Computed values

1. YNi2TaO6 in R3: TASK maximum local spin moment 1.637 μ_B
2. CuFeBr2I2 in P1: LDA maximum local spin moment 3.423 μ_B
3. Cr2Se2ClI in Pmm2, (001) biaxial strain, ε = +1%: rev-vdW-DF2 maximum local spin moment 2.997 μ_B, strain-induced change in total energy 1.641 meV/atom, avg. in-plane stress (+ = tension) 1.127 GPa
4. Ba3Tb2O5Cl2 in I4/mmm, (110) biaxial strain, ε = -1.2%: r2SCAN maximum local spin moment 5.822 μ_B
5. gamma-Ni2SiO4: LDA maximum local spin moment 1.532 μ_B [experiment: Ni2SiO4 (Pnma): ordered moment 2.08 μB (for Ni, the larger of two sites' moments, at 2 K, by neutron diffraction, on a powder)]
6. GdMn5P3 in Cmcm: PBE+U maximum local spin moment 6.920 μ_B
7. CrAsSe in Pca2_1, ↑↓↑↓ spin order: LDA+U maximum local spin moment 3.041 μ_B, energy relative to the ferromagnetically initialized state 95.80 meV per Cr atom
8. PrNi5 in P6/mmm, (0001) biaxial strain, ε = +0.8%: PBEsol+SOC (remark: doubtful) maximum local spin moment 1.649 μ_B